Simulation summary

| crystal | symmetry | system | method | remark | result | lab value |
|---|---|---|---|---|---|---|
| TiMo2SSe5 | P3m1 | - | rev-vdW-DF2 | doubtful | density of states within about 0.2 eV of the Fermi energy 0.482 states/eV per atom | - |
| VMn | Imma | - | PET-OMat-S (machine-learned potential) | - | B_0 206 GPa | - |
| Fe7Ni | Pmmm | +1% isotropic strain within the (100) plane | EAM (force field) | - | atomic volume 11.5 Å^3/atom | - |
| cubic silicon nitride | - | -1.5% isotropic strain within the (111) plane | DFT-r2SCAN | - | onset energy of strong light absorption (abs. coeff. 10/μm) 6.669 eV; power reflection coefficient at 589 nm 14.18 %; refractive index at 589 nm 2.208; optical constant k at λ = 589 nm 0.000; refractive index at 193 nm 2.711; optical constant k at λ = 193 nm 0.089 | unstrained Si3N4 (phase not stated): refractive index 2 (at 500 nm) |
| Mg3Ga2O6 | R3m | - | DFT-HSE06 | - | CBM effective mass 0.31 m_0 | - |
| HfMo2Se8 | P-3m1 | - | rev-vdW-DF2 | - | calculated minimum direct energy gap 0.382 eV | - |
| silver difluoride | Immm | +4.5% isotropic strain within the (010) plane | r²SCAN+rVV10 | - | calculated E_gap 0.00 eV | unstrained AgF2 (alpha-AgF2, Pbca): band gap 2.2 eV (ceramic, spectroscopic ellipsometry) |
| Sr2CuNiO3Se | P4/nmm | - | vdW-DF-C09 | - | density of states within about 0.4 eV of the Fermi energy 0.455 states/eV per atom; electron spin polarization in an energy window around E_F 1.58 %; maximum atom-resolved spin moment 0.793 Bohr magnetons | - |
| MoCrPt6 | P4/mmm | +3% isotropic strain within the (100) plane | DFT-PBEsol | - | density of states within about 0.2 eV of the Fermi energy 0.904 states/eV per atom; electron spin polarization in an energy window around E_F 42.89 %; maximum atom-resolved spin moment 3.165 Bohr magnetons; E_strained − E_unstrained 25.18 meV atom⁻¹; direction-averaged in-plane stress σ_ip (positive for tension) 8.550 GPa | - |
| Cu2AgSb | P4/mmm | - | PET-OMat-S (machine-learned potential) | - | ΔH_f 0.11 eV per atom | - |
| MgCd2F6 | P-31m | - | CHGNet 0.3.0 (machine-learned potential) | - | B_0 80 GPa | - |
| GaB5N4P2 | P-6m2 | - | r²SCAN+rVV10 | - | calculated E_gap 0.54 eV | - |
| MgLa2ZrO6 | R-3 | - | r²SCAN+rVV10 | - | ΔH_f -3.71 eV per atom | - |
| Ta2Pt | I4/mmm | - | vdW-DF-C09 | - | ΔH_f -0.44 eV per atom | - |
| NaBaAgGeS4 | I-4 | - | DSH | - | calculated minimum direct energy gap 3.355 eV | - |
| KNbO3 | Pm-3m | +0.5% uniaxial strain along [001] | DFT-HSE06 | doubtful: two programs disagree under PBEsol | optical constant k at λ = 193 nm 1.233 | - |
| Pt5Ni | P4/mmm | no spin | DFT-PBEsol | - | atomic volume 14.2 Å^3/atom | - |
| Cd3Cu2O5 | Immm | at the lattice parameters of Ca3Cu2O5 | DFT-r2SCAN | - | density of states within about 0.2 eV of the Fermi energy 0.241 states/eV per atom | - |
| Ta3W3Cr2 | Immm | - | DFT-HSE06 | - | calculated E_gap 0.00 eV | - |
| KOsOBr4 | C2/m | -0.8% uniaxial strain along [001] | vdW-DF-cx | - | atomic volume 24.6 Å^3/atom | - |
| L10 FePd | P4/mmm | - | DFT-PBEsol | - | atomic volume 13.2 Å^3/atom | - |
| Cr3Al2Ga2 | Cmmm | - | PBEsol+DMFT | - | largest long-lived d-shell local moment in the paramagnetic state 2.557 Bohr magnetons; largest unscreened (instantaneous) d-shell local moment 3.069 Bohr magnetons | - |
| Ba2Nb5O9 | P4/mmm | +2% isotropic strain within the (001) plane | DFT-PBEsol | - | atomic volume 13.5 Å^3/atom | unstrained Ba2Nb5O9 (P4/mmm): volume 13.29 Å³/atom (diffraction) |
| Hf6SnBi2 | P-62m | P-62m configuration, 42% heteroatomic pairs | DFT-HSE06 | doubtful: it includes the strain energy of another functional's geometry | total energy minus that of the P-62m configuration in which 50% of pairs are unlike 33.91 meV atom⁻¹ | - |
| Ga4Al2PSb5 | P3m1 | - | DFT-PBEsol | - | lowest Γ-point phonon frequency excluding acoustic modes (imaginary reported as negative) 29.64 cm-1 | - |
| In2TeSe | Fmmm | -2.25% (010) biaxial strain, out-of-plane dimension fixed | DFT-r2SCAN | - | E_strained − E_unstrained 7.209 meV atom⁻¹; direction-averaged in-plane stress σ_ip (positive for tension) -1.707 GPa | - |
| Zr3TiC2Sn2 | P3m1 | +3.6% uniaxial strain along [11-20] | DFT-r2SCAN | - | calculated E_gap 0.00 eV | - |
| MgLa2PbO6 | R-3 | - | DFT-r2SCAN | - | ΔH_f -2.81 eV per atom | - |
| SiSn | P3m1 | -0.75% isotropic strain within the (0001) plane | DFT-r2SCAN | - | hole effective mass m_h* harmonically averaged over directions 0.135 m_0; E_strained − E_unstrained 1.493 meV atom⁻¹; direction-averaged in-plane stress σ_ip (positive for tension) -1.177 GPa | - |
| In6N4PAs | P3m1 | +1% isotropic strain within the (0001) plane | mBEEF | - | atomic volume 19.3 Å^3/atom | - |
| Au2TeBr6 | R-3 | - | MACE-MPA-0+D3(BJ) (machine-learned potential) | - | B_0 15 GPa | - |
| cesium uranyl tetrachloride | C2/m | +4.5% (010) biaxial strain, out-of-plane dimension fixed | DFT-r2SCAN | without LO-TO splitting | maximum zone-center phonon frequency (no LO-TO splitting) 909 cm-1 | unstrained Cs2UO2Cl4 (C2/m): highest zone-centre phonon 922 cm⁻¹ (infrared spectroscopy) |